DFT results

DFT-PBEsol run on Ag2CdSiS4 (I-42m), (100) surface, 5.5 Å film finished: calculated smallest direct gap = 2.402 eV; vs experiment: bulk Ag2CdSiS4 (Pmn21): band gap = 2.56 eV (powder, diffuse reflectance)
DFT-HSE06 run on CoB2SnO6 (R-3) finished: calculated widest gap near the Fermi level = 4.548 eV, calculated gap between filled and empty levels = 4.548 eV, largest spin moment on one atom = 2.739 μB